PBEsol run on ZnAlBTe4 (I-4, tetragonal) finished: static dielectric constant κ = 11.0
PBEsol run on SrAcGaO4 (I4mm) finished: static dielectric constant κ = 24.4
r2SCAN run on Be3HgTe4 (P-43m, cubic), +3% biaxial strain parallel to (110) (remark: doubtful) finished: static dielectric constant κ = 11.5
r2SCAN run on ordered KSe0.5S0.5 (P63mc, hexagonal), +1.5% biaxial strain parallel to (0001) finished: static dielectric constant κ = 6.7
r2SCAN run on K2ScH5 (P4/mmm) finished: static dielectric constant κ = 10.2
r2SCAN run on rutile GeO2 (P42/mnm), -0.75% biaxial strain in the (110) plane finished: static dielectric constant κ = 12.5; vs measured: unstrained GeO2 (P42/mnm): static permittivity = 14.5 (single crystal, in the basal plane, infrared reflectance)
LDA run on Li2Nb2Se3Te (P3m1, trigonal) (remark: doubtful) finished: static dielectric constant κ = 17.2
PBEsol run on MgZnSeTe (Cc) finished: static dielectric constant κ = 9.3